{"formula": "orthorhombic intermetallic MgCuAg", "sg": "Imma, no. 74", "xc": "DFT (PBE)", "mean density of states in a window of roughly ±0.4 eV centred on EF [states/eV per atom]": 0.380}
{"formula": "trigonal rubidium hexafluorostannate", "sg": "P-3m1, no. 164", "xc": "DFT (r2SCAN)", "cell parameter a [Å]": 6.044}
{"formula": "trigonal Mg3SSe2", "sg": "P3m1, no. 156", "case": "(11-20) surface plane, 8.3 Å slab", "xc": "DFT (LDA)", "valence band maximum below the vacuum level [eV]": 6.37}
{"formula": "herzenbergite (tin monosulfide)", "case": "(010) surface plane, 4.0 Å slab", "xc": "hybrid DFT (HSE06)", "theoretical energy gap [eV]": 1.86, "measured": "bulk SnS (orthorhombic, Pnma): band gap = 1.08 eV (single crystal, 300 K, indirect, optical absorption)"}
{"formula": "ZnP2O6", "sg": "C2/c", "case": "(001) surface, 4.7 Å film", "xc": "PBE0@PBE", "theoretical energy gap [eV]": 5.41}
{"formula": "rhombohedral MoSSe", "sg": "R3m, no. 160", "case": "(0001) biaxial strain ε∥ = -3%, ordered-cell indexing", "xc": "DFT (LDA)", "theoretical largest eigenvalue gap in the neighborhood of the Fermi level [eV]": 0.736, "theoretical energy gap between occupied and unoccupied states [eV]": 0.736, "measured": "MoSSe (Janus 1H monolayer, P3m1): optical gap = 1.75 eV (monolayer, 77 K, photoluminescence)"}
{"formula": "trigonal ordered PbGe2.5Si2.5", "sg": "P3m1, no. 156", "case": "Bi substituting for Pb (Bi_Pb) (site 2 of 2), 1 out of 6", "xc": "revPBE+D3(BJ)", "mean density of states in a window of roughly ±0.4 eV centred on EF [states/eV per atom]": 0.162}
{"formula": "BiSbI5Br", "case": "atomically thin sheet", "xc": "DFT (PBE)", "remark": "doubtful", "valence band maximum below the vacuum level [eV]": 6.45}
{"formula": "tetragonal intermetallic FeCoNi", "sg": "I4mm, no. 107", "xc": "SevenNet-0 (machine-learned potential)", "remark": "doubtful: it relaxed to a cell whose proportions differ from the given one's by over 8%", "V/N [Å^3/atom]": 10.9}
{"formula": "monoclinic SnZnAsP", "sg": "Cc, no. 9", "case": "(010) surface plane, 12.2 Å slab", "xc": "WC", "remark": "doubtful: it includes the strain energy of another functional's geometry", "E_surf [J/m2]": 0.74}
{"formula": "rutile tin dioxide", "sg": "P42/mnm, no. 136", "case": "(100) surface plane, 11.9 Å slab", "xc": "PBE+D3(BJ)", "remark": "doubtful: it includes the strain energy of another functional's geometry", "E_surf [J/m2]": 1.46}
{"formula": "Si2GeC", "sg": "P-4m2", "xc": "DFT (PBEsol)", "cell parameter a [Å]": 3.424, "c-axis lattice parameter [Å]": 5.121}
{"formula": "trigonal ZrSSe", "sg": "P3m1, no. 156", "case": "atomically thin sheet, 2 layers thick", "xc": "PBE+D3(BJ)", "remark": "doubtful", "valence band maximum below the vacuum level [eV]": 5.78}
{"formula": "4H-CdI2", "sg": "P63mc", "case": "sheet, 3 layers", "xc": "HSE06@PBE", "theoretical direct band gap [eV]": 3.289, "measured": "CdI2 (P63mc): smallest direct gap = 3.8 eV (at an unstated temperature, by optical reflectivity, on a single crystal)"}
{"formula": "SnGeO4", "sg": "Cmmm", "case": "neutral Ge vacancy, 24-atom cell", "xc": "DFT (LDA)", "total magnetic moment per cell [μB]": 3.973, "maximum atom-resolved spin moment [μB]": 0.564}
{"formula": "bcc iron", "sg": "Im-3m, no. 229", "case": "(110) surface plane, 9.8 Å slab", "xc": "DFT (PBEsol)", "net magnetic moment μ [μB per atom]": 2.27}
{"formula": "orthorhombic barium chloride", "case": "(001) surface plane, 9.4 Å slab", "xc": "rev-vdW-DF2", "valence band maximum below the vacuum level [eV]": 7.01}
{"formula": "CaSn3Se4", "sg": "Pm-3m", "xc": "DFT (PBEsol)", "cell parameter a [Å]": 5.938, "crystallographic density Dx [g cm⁻³]": 5.647, "average nearest-neighbor distance [Å]": 2.969, "mean nearest-neighbour (NN) distance of selenium for a coordination number of 6 [Å]": 2.969}
{"formula": "orthorhombic ordered BaSi1.5Ge0.5", "sg": "Imm2, no. 44", "xc": "PET-OMAD-S (machine-learned potential)", "ΔEf [eV atom⁻¹]": -0.42}
{"formula": "monoclinic TiCrV2O8 (titanium chromium vanadium oxide)", "sg": "C2/m, no. 12", "xc": "DFT (PBE)", "V/N [Å^3/atom]": 12.1}
{"formula": "InAl2As3", "sg": "P3m1", "case": "(11-20) surface, 4.1 Å film", "xc": "DFT (r2SCAN)", "average nearest-neighbor distance [Å]": 2.427, "slab thickness d between the centres of the outermost atoms [Å]": 2.841, "minimum interatomic distance [Å]": 2.385}
{"formula": "tetragonal Sr2TiRuO6 (strontium titanium ruthenium oxide)", "sg": "P4/mmm, no. 123", "xc": "DFT (PBEsol)", "cell parameter a [Å]": 5.539, "c-axis lattice parameter [Å]": 3.842, "crystallographic density Dx [g cm⁻³]": 5.920, "average nearest-neighbor distance [Å]": 2.094, "mean nearest-neighbour (NN) distance of strontium for a coordination number of 12 [Å]": 2.752}
{"formula": "Li6ZnCl8", "sg": "Fm-3m", "case": "neutral Cl vacancy (6-fold site), 30-atom cell", "xc": "DFT (PBE)", "mean radial displacement of the defect's first coordination shell (positive outward) [Å]": -0.011, "largest displacement magnitude among host-lattice atoms [Å]": 0.020}
{"formula": "B1 niobium monocarbide", "case": "(001) surface plane, 13.4 Å slab", "xc": "PET-OMat-S (machine-learned potential)", "E_surf [J/m2]": 1.10, "measured": "NbC (Fm-3m): mean surface energy = 2.35 J/m²"}